First-principles data

With r2SCAN meta-GGA, we obtain for CsAlTiO4 (space group F-43m) a ρ of 3.27 g cm⁻³, a ΔE vs. competing phases of 6 meV atom⁻¹ and a cohesive energy Ec of 5.97 eV per atom. Calculations on TiNbCl (space group P-3m1) with vdW-DF-cx yield a heat of formation of -0.8 eV per atom. Calculations on Ca₂GaPt₃ (space group R-3m) with rev-vdW-DF2 yield a net magnetic moment μ of 0.0 μB/atom. With r2SCAN meta-GGA, we obtain for Au₄Pd₃Sn (space group P4mm) a mean atomic volume of 17 Å³/atom. Calculations on Mg₂S₄Si (space group Fd-3m) with r2SCAN meta-GGA yield a heat of formation of -1.2 eV per atom. Measurements on B2O3 (P3121) find a volume of 9.05 Å³/atom (diffraction). With r2SCAN meta-GGA, we obtain for B₂O₃ (space group Cc) a mean atomic volume of 12 Å³/atom. Calculations on CoMnSe₂ (space group Pmc2₁) with r2SCAN+rVV10 yield a ρ of 4.96 g cm⁻³, a ΔE vs. competing phases of 48 meV atom⁻¹ and a cohesive energy Ec of 4.03 eV per atom. Calculations on Cs2Mn2V2O9 (space group R-3m) with r2SCAN+U yield a maximum atomic magnetic moment μ_max of 3.08 μB and a volume magnetization μ0M of 0.00 T.